Computed values

crystal & symmetry & case & theory & remark & result & experimental value \\
\hline
B1 CTa & - & +1% biaxial strain in the (001) plane, other dimensions held & revPBE & - & calculated electronic band gap 0.0 eV & - \\
Ca4S3O & Pm-3m & - & DFT-PBE & doubtful: the cell and its end members may not have kept one structure & excess enthalpy over a mechanical mixture of Fm$\bar{3}$m CaS and Fm$\bar{3}$m CaO 170.2 meV per atom & - \\
A15 Nb$_3$Sn & - & +1% biaxial strain in the (001) plane & DFT-r2SCAN & - & volume per atom 19 Å3/atom & unstrained Nb3Sn (Pm-3n): volume 18.49 Å³/atom (diffraction) \\
TiWAlC & P-6m2 & - & PET-OMAD-S (machine-learned potential) & - & Voigt–Reuss–Hill shear modulus 111.2 GPa; polycrystalline Young's modulus (Hill) 273.8 GPa; c$_{11}$ 303.2 GPa; c$_{12}$ 98.97 GPa; c$_{13}$ 103.7 GPa; c$_{33}$ 304.3 GPa & - \\
NaI & Fm-3m & at 2 GPa & PET-OMAD-S (machine-learned potential) & - & volume per atom 30 Å3/atom & NaI (Fm-3m) at ambient pressure: volume 33.90 Å³/atom (diffraction) \\
cubic F$_4$Li$_3$Na & Pm$\bar{3}$m, #221 & - & DFT (LDA) & - & volume per atom 9 Å3/atom & - \\
antifluorite K$_2$S & - & - & PET-OMAD-S (machine-learned potential) & - & volume per atom 33 Å3/atom & volume 33.65 Å³/atom (diffraction) \\
GaAlAs2 & R-3m & - & DFT-r2SCAN & - & calculated electronic band gap 0.0 eV & - \\
NaCl-type PSc & - & - & DFT-PBE & - & bulk elastic modulus 98 GPa & - \\
tetragonal Al$_2$As$_2$GaSb & I$\bar{4}$m2, #119 & - & DFT-r2SCAN & - & volume per atom 25 Å3/atom & - \\
tetragonal B$_2$CNi$_2$Y & I4/mmm, #139 & -2% biaxial strain in the (001) plane & DFT-PBEsol & - & a-axis length 3.432 angstrom; c lattice constant 10.53 angstrom; theoretical density 6.425 g/cm^3; average nearest-neighbor distance 1.838 angstrom; minimum first-shell distance around C 1.493 angstrom; longest C bond length in the first coordination shell 1.493 angstrom & unstrained B2CNi2Y (I4/mmm): a = 3.52 Å (approximate) \\
orthorhombic Ga & Cmce, #64 & - & DFT-PBEsol & - & electronic density of states near the Fermi level (within about 0.2 eV) 0.219 states/eV per atom; average electron speed at the Fermi level 7.929 10⁵ m/s; direction-averaged Drude plasma frequency 6.302 eV; direction-averaged ρλ 15.21 10⁻¹⁶ Ω m² & - \\